SrAgP (P63/mmc): calculated and measured properties

Volume. Calculations give 22.95 Å³/atom with r2SCAN+rVV10, 21.37 Å³/atom with PET-OMAD-S+D3(BJ) (machine-learned potential), 23.41 Å³/atom with HSE06, 21.83 Å³/atom with LDA, 22.87 Å³/atom with r2SCAN+D3(BJ), 23.01 Å³/atom with revTPSS, 23.01 Å³/atom with AFQMC on the volume (with the RPA's size correction), 22.69 Å³/atom with TM, 23.32 Å³/atom with r²SCAN, 22.51 Å³/atom with GGA-PBEsol, 22.51 Å³/atom with PET-OMAD-S (machine-learned potential), 23.77 Å³/atom with MACE-MPA-0 (machine-learned potential), 23.71 Å³/atom with GGA-PBE and 21.42 Å³/atom with PBEsol+D3(BJ). Experiment gives 23.09 Å³/atom (diffraction).

Lattice constant c. Calculations give 8.242 Å with GGA-PBEsol, 8.317 Å with r²SCAN and 8.315 Å with HSE06. Measurements give 8.23 Å (X-ray diffraction).

Lattice constant a. Calculations give 4.407 Å with r²SCAN, 4.353 Å with GGA-PBEsol and 4.417 Å with HSE06. Experiment gives 4.409 Å (diffraction).